Calculated properties

Formula, Space group, Case, Theory, Remark, Result, experiment
orthorhombic Cd4ZnSTe4, Imm2, -, PBEsol, -, hole mass (harmonic mean over directions) 0.153 m_e; shear modulus (Hill average) 16.05 GPa; Young's modulus (Hill average) 43.18 GPa; Poisson's ratio (Hill average) 0.345; longitudinal speed of sound in a polycrystal 3.456 km/s, -
Ga5PAs3Sb, R3m, -, r²SCAN, -, volume 23.4 Å³/atom, -
monoclinic Nb3VB4, Pc, -, r2SCAN+D3(BJ), doubtful: it includes the strain energy of another functional's geometry, formation energy -0.82 eV/atom, -
cubic perovskite BaNbO3, Pm-3m, "Ge substituting for Nb, 7.14% Ge", PBEsol, -, density of states within about 0.4 eV of the Fermi level 0.236 states/eV per atom, -
Ta4CoSi, I422, "neutral Ta vacancy, 24-atom cell", HSE06, -, density of states within about 0.4 eV of the Fermi level 0.590 states/eV per atom, -
Mg3Ga2Al, -, "film with its surfaces parallel to the (010) planes, approximately 7 Å in thickness, {001}-oriented in the parent tetragonal frame, indium in place of the outermost magnesium", HSE12+SOC, doubtful, density of states within about 0.2 eV of the Fermi level 0.347 states/eV per atom, -
orthorhombic Sr2Au4Ge3As, C222, "substitutional gallium on the germanium site (Ga_Ge) (4-fold site), on 1 of 9 sublattice sites", r2SCAN+rVV10+SOC, -, density of states within about 0.4 eV of the Fermi level 0.364 states/eV per atom, -
tetragonal Mg2Sc2Au2AgZn, P-4m2, "neutral gold vacancy (V_Au) (site 2 of 2), relative to the pure elements, supercell of 32 atoms", PBEsol, -, formation energy 2.31 eV, -
CaNi4Sn2, I4/mcm, "(101) surface, 10.9 Å film", HSE06, doubtful: it includes the strain energy of another functional's geometry, surface energy 1.35 J/m2, -
trigonal Mg3Y2Au4, P-3m1, "(10-10) surface, 8.2 Å thick film", HSE06, doubtful: it includes the strain energy of another functional's geometry, surface energy 1.03 J/m2, -
rhombohedral Y8SiBi3Te4, R-3m, "neutral tellurium vacancy (V_Te) (site 1 of 2), relative to the pure elements, supercell of 32 atoms", r²SCAN, -, formation energy 4.27 eV, -
orthorhombic Co2C, Pnnm, "substitutional antimony on the cobalt site (Sb_Co), on 1 of 16 sublattice sites", r²SCAN, -, lattice constant a 4.088 Å; lattice constant b 4.542 Å; lattice constant c 2.983 Å; mean distance from the doped site to its 3 nearest neighbours 2.428 Å; change in volume per atom 3.847 %, -
monoclinic Y4Ag4Se3STe4, Cm, -, LDA, doubtful: it includes the strain energy of another functional's geometry, formation energy -1.09 eV/atom, -
monoclinic MgPb4Se5, C2/m, "(100) surface, 12.2 Å thick film", HISS+SOC, -, ionization energy 4.90 eV, -
monoclinic Mg3Hf2TiN6, C2/m, "(100) surface, 19.8 Å thick film", HSEsol, -, electron affinity 2.60 eV, -
monoclinic Hg2Zn5S4Se3, Cm, "neutral mercury on the sulfur site (Hg_S) (site 1 of 4), relative to the pure elements, supercell of 42 atoms", PBEsol, -, formation energy 3.96 eV, -
monoclinic NiWO4, P2/c, -, r2SCAN+rVV10, not the ground state, largest spin moment on one atom 1.674 μB, "ordered moment 2.25 μB (for Ni, by neutron diffraction, on a single crystal)"
Nb4Ni3Pt, Fmm2, -, LDA, doubtful: it includes the strain energy of another functional's geometry, energy of mixing from NbPt and NbNi in the Pmma structure 28.09 meV/atom, -
IrBiSb, P-1, "neutral Sb-on-Bi antisite, 36-atom cell, from the pure elements", LDA, doubtful: it includes the strain energy of another functional's geometry, formation energy -0.42 eV, -
trigonal TaNb2WCo12, P3m1, "substitutional hafnium on the niobium site (Hf_Nb) (site 1 of 2), on 1 of 6 sublattice sites", r2SCAN+SOC, -, density of states within about 0.4 eV of the Fermi level 0.859 states/eV per atom, -
tetragonal Rh3Si, I4/mcm, "(101) surface, 6.5 Å thick film", PBEsol, -, surface energy 2.28 J/m2, -
tetragonal Cs2VCl4Br2, I4/mmm, -, PBEsol, -, formation energy -1.59 eV/atom, -
hexagonal Ba6Zn6Ge3Sn2Si, P-62m, -, BLYP, -, calculated band gap 0.00 eV, -
rhombohedral Ga2Al2NP3, R3m, -, DSH, -, calculated widest gap near the Fermi level 0.880 eV; calculated gap between filled and empty levels 0.880 eV, -